According to MACE-MPA-0 (machine-learned potential), the (100) surface of MnFeB2 in Pmn21 (7.4 Å film) has a surface energy of 2.79 J/m2.
At the PBE0@PBE level, the (001) facet of monoclinic zirconia (5.2 Å film) shows an ionization potential of 8.71 eV.
At the r2SCAN meta-GGA level, orthorhombic Li2AlGaO4 in #20 shows an electron effective mass of 0.45 m_e.
At the r2SCAN meta-GGA level, wurtzite gallium nitride in #186 shows a volume of 11.4 Å³/atom. When GaN (P63mc) is measured, the volume is 11.52 Å³/atom (diffraction).